DFT-PBEsol run on TaTiC2 (space group P4/mmm) finished: mean density of states in a window of roughly ±0.2 eV centred on EF = 0.294 states/eV per atom, Fermi-surface average of vF = 6.891 10⁵ m/s, Drude ħω_p (rms average over x, y and z) = 6.232 eV, in-plane Drude plasma frequency = 6.224 eV, Drude plasma frequency for light polarized along c = 6.250 eV, (ρλ)_avg over directions = 9.456 10⁻¹⁶ Ω m²
rev-vdW-DF2 run on InTe (space group R-3m), -1.6% biaxial strain in the (0001) plane finished: atomic volume = 35.6 Å3/atom; vs measured: unstrained InTe (Fm-3m): volume = 29.22 Å³/atom (diffraction)
PET-MAD-S 1.6 (machine-learned potential) run on orthorhombic Br₂CaCl₂Li₂ (space group Cmmm) finished: compression modulus = 22 GPa
hybrid DFT (HSE06) run on tetragonal PdRh₂Zn₃ (space group P4/mmm), biaxial ε∥ = +1%, (100) plane finished: atomic volume = 13.8 Å3/atom
hybrid DFT (HSE06) run on ScGa2 (space group P21/m) finished: atomic volume = 18.5 Å3/atom; vs measured: ScGa2 (Imma): volume = 18.06 Å³/atom (diffraction)
DFT (LDA) run on Y2Co2SiGe (space group Imma) (remark: doubtful: it includes the strain energy of another functional's geometry) finished: mixing energy relative to YCoSi and YCoGe in the P4/nmm structure = 3.074 meV per atom
DFT (r2SCAN) run on Ge3SnO8 (space group P2/m) finished: compression modulus = 241 GPa
PET-OMat-S (machine-learned potential) run on MnP-type NiSi (space group Pnma), +4.5% biaxial strain in the (001) plane, other dimensions held finished: elastic strain energy = 51.53 meV per atom, average in-plane stress (tensile positive) = 13.53 GPa
EAM (force field) run on hexagonal Cu₂Ti (space group P6/mmm) finished: Hill shear modulus = 43.30 GPa, E_Hill = 114.0 GPa, C11 = 190.5 GPa, C12 = 78.84 GPa, C13 = 47.98 GPa, C33 = 200.5 GPa
DFT (r2SCAN) run on hexagonal NiSbZr (space group P6₃mc), in the TiNiSb lattice finished: average nearest-neighbor distance ⟨dNN⟩ = 2.559 Å, Zr-site bond length averaged over the 14 nearest neighbours = 2.987 Å
DFT (r2SCAN) run on orthorhombic AsB₄PSb₂ (space group Amm2), +1.5% (010) biaxial strain, out-of-plane dimension fixed finished: theoretical Eg = 0.80 eV
DFT-PBEsol run on orthorhombic Al₃AsP₂ (space group Imm2) finished: formation energy per atom = -0.52 eV atom⁻¹
DFT (r2SCAN) run on rhombohedral Ba₄HIN₂ (space group R-3m) finished: lattice parameter a = 4.116 Å, length of lattice vector c = 45.65 Å, density = 5.246 g cm⁻³, average nearest-neighbor distance ⟨dNN⟩ = 2.931 Å
PBEsol+D3 run on tetragonal AlBGa₂N₄ (space group P-42m) finished: compression modulus = 239 GPa
SevenNet-l3i5 (machine-learned potential) run on Cd5S3Se2 (space group I-4m2), -1% uniaxial strain along [001] finished: atomic volume = 27.6 Å3/atom
DFT (r2SCAN) run on tetragonal AlCuZn₂ (space group I-4m2) finished: mean density of states in a window of roughly ±0.2 eV centred on EF = 0.302 states/eV per atom, Fermi-surface average of vF = 11.25 10⁵ m/s, Drude ħω_p (rms average over x, y and z) = 9.135 eV, in-plane Drude plasma frequency = 9.328 eV, Drude plasma frequency for light polarized along c = 8.736 eV, (ρλ)_avg over directions = 7.532 10⁻¹⁶ Ω m²